Calculated properties

r2SCAN meta-GGA run on Ba2NbO(PO4)2F (space group P21) finished: high-frequency dielectric constant ε_∞ = 2.94, ionic dielectric constant ε_ion = 6.76, optical index n = 1.71, double refraction = 0.036, electronic zero-frequency reflectivity R(0) = 0.069, α_e = 21.6 Å³ per formula unit
HSE06 hybrid DFT run on ZnBaO2 (space group Pnma) finished: high-frequency dielectric constant ε_∞ = 3.70, optical index n = 1.92, double refraction = 0.070, electronic zero-frequency reflectivity R(0) = 0.100, α_e = 7.38 Å³ per formula unit
r²SCAN and HSE06 run on GdSO4Cl (space group P21/c) finished: high-frequency dielectric constant ε_∞ = 3.08, ionic dielectric constant ε_ion = 9.02, optical index n = 1.76, double refraction = 0.037, electronic zero-frequency reflectivity R(0) = 0.075, α_e = 10.0 Å³ per formula unit
r²SCAN+U and HSE06 run on Ni3Ti3Te2O16 (space group Cm) finished: high-frequency dielectric constant ε_∞ = 5.02, ionic dielectric constant ε_ion = 12.8, optical index n = 2.24, double refraction = 0.391, electronic zero-frequency reflectivity R(0) = 0.146, α_e = 37.6 Å³ per formula unit
HSE06 hybrid DFT run on spinel Y2CdS4 (space group Fd-3m) finished: high-frequency dielectric constant ε_∞ = 5.25, optical index n = 2.29, double refraction = 0.000, electronic zero-frequency reflectivity R(0) = 0.154, α_e = 24.6 Å³ per formula unit
r²SCAN and r²SCAN+rVV10 run on WZnO4 (space group C2/c) finished: high-frequency dielectric constant ε_∞ = 4.29, ionic dielectric constant ε_ion = 9.18, optical index n = 2.07, double refraction = 0.321, electronic zero-frequency reflectivity R(0) = 0.122, α_e = 8.82 Å³ per formula unit; vs observed: WZnO4 (P2/c): refractive index 2.19 (single crystal, at 633 nm)
HSE06 hybrid DFT run on Sr2HfS4 (space group Pbam) finished: high-frequency dielectric constant ε_∞ = 5.19, optical index n = 2.28, double refraction = 0.166, electronic zero-frequency reflectivity R(0) = 0.152, α_e = 24.0 Å³ per formula unit
r2SCAN meta-GGA run on pyrochlore Sn2Sm2O7 finished: high-frequency dielectric constant ε_∞ = 4.11, ionic dielectric constant ε_ion = 13.3, optical index n = 2.03, double refraction = 0.000, electronic zero-frequency reflectivity R(0) = 0.115, α_e = 17.7 Å³ per formula unit
r²SCAN and HSE06 run on Ta2CuSr3O9 (space group C2/m) (remark: has imaginary modes) finished: high-frequency dielectric constant ε_∞ = 4.12, optical index n = 2.03, double refraction = 0.028, electronic zero-frequency reflectivity R(0) = 0.115, α_e = 23.5 Å³ per formula unit, highest polar longitudinal optical phonon frequency = 874 cm⁻¹
HSE06 hybrid DFT run on LaSrPSe (space group R3m) finished: high-frequency dielectric constant ε_∞ = 7.07, optical index n = 2.66, double refraction = 0.165, electronic zero-frequency reflectivity R(0) = 0.206, α_e = 18.7 Å³ per formula unit
r²SCAN and r²SCAN+rVV10 run on WS2 (space group P-6m2) finished: high-frequency dielectric constant ε_∞ = 10.2, ionic dielectric constant ε_ion = 0.02, optical index n = 3.19, double refraction = 1.391, electronic zero-frequency reflectivity R(0) = 0.273, α_e = 10.1 Å³ per formula unit; vs observed: WS2 (3R, R3m): electronic permittivity 6.8 (along c, 77 K, derived from reflectance at 0.83 um, liquid-nitrogen temperature); WS2 (P63/mmc): size of the birefringence 1.31 (roughly, optically negative, for light of 1,550 nm, by spectroscopic ellipsometry, on exfoliated multilayer flakes); WS2 (layered, uniaxial, P63/mmc): refractive index 2.44 (at 1550 nm, along c, spectroscopic ellipsometry)
r²SCAN+rVV10 and HSE06 run on Ni(BrO4)2·6H2O (space group P-3) finished: high-frequency dielectric constant ε_∞ = 2.54, optical index n = 1.59, double refraction = 0.002, electronic zero-frequency reflectivity R(0) = 0.053, α_e = 21.1 Å³ per formula unit, highest polar longitudinal optical phonon frequency = 3675 cm⁻¹